Computed values

* SrNiSi [P4/nmm, No. 129], (001) biaxial strain, ε = -1%: DFT (r2SCAN) cell volume per atom 23.3 Å³/atom
* Ca4N2HI [R-3m, No. 166]: DFT (r2SCAN) cell length a 3.698 Å, lattice constant c 39.16 Å, volumetric mass density 3.397 g/cc, mean NN distance 2.585 Å
* tetradymite-type Sb2SeTe2, [1-100], [0001] shear strain component = +4.5%: sX-LDA (remark: doubtful: the gap is so narrow that the bands may be crossed or inverted) theoretical energy gap 0.04 eV [lab value: unstrained Sb2SeTe2 (R-3m): band gap 0.34 eV (296 K, optical transmission)]
* L21 TaFe2Ga: DFT (r2SCAN) formation energy -0.14 eV per atom
* SrIrZn [P-6m2, No. 187]: hybrid DFT (HSE06) elastic modulus C13 36.43 GPa, elastic modulus C33 77.16 GPa, elastic modulus C44 26.52 GPa, Poisson's ratio ν_H in the Hill approximation 0.321, polycrystalline P-wave velocity 3.574 km/s, polycrystalline transverse sound velocity 1.836 km/s
* Ti2TaCu3 [Pmmm, No. 47]: MACE-MPA-0 (machine-learned potential) (remark: without LO-TO splitting) highest-frequency Γ mode without LO–TO splitting 233 cm-1
* PtNi2Ga [I-4m2, No. 119]: MACE-MPA-0 (machine-learned potential) Hill shear modulus 60.71 GPa, E_Hill 164.5 GPa, elastic modulus C11 249.8 GPa, elastic modulus C12 157.8 GPa, elastic modulus C13 167.7 GPa, elastic modulus C33 219.8 GPa
* SrBi2O4 [C2/m, No. 12]: HSE06+D3(BJ) theoretical energy gap 3.77 eV
* Cd5SSeTe3 [R3m, No. 160], ε_[0001] = -1.6%, uniaxial: DFT (LDA) strain-induced change in total energy 1.390 meV atom⁻¹, uniaxial tensile stress (negative in compression) -0.914 GPa
* TaRu3AlZn [I4/mmm, No. 139]: r2SCAN+SOC density of states N(E) averaged over approximately E_F ± 0.4 eV 0.607 states/eV per atom
* BaBeAsH [P3m1, No. 156]: DFT (PBEsol) Hill shear modulus 44.81 GPa, E_Hill 107.3 GPa, elastic modulus C11 126.3 GPa, elastic modulus C12 23.96 GPa, elastic modulus C13 33.72 GPa
* PtPdAgGa [P4mm, No. 99]: DFT (r2SCAN) ρ(300 K) 4.8 uOhm cm
* LiNbOsSn [F-43m, No. 216]: WC directionally averaged hole effective mass (harmonic mean) 0.492 m_e
* NbW3S2Se6 [P3m1, No. 156]: DFT (LDA) formation energy -0.75 eV per atom
* InYO2 [P63/mmc]: rev-vdW-DF2 cell volume per atom 16.9 Å³/atom
* Sc2AlN3 [P-3m1, No. 164]: PET-OMat-S (machine-learned potential) cell volume per atom 10.5 Å³/atom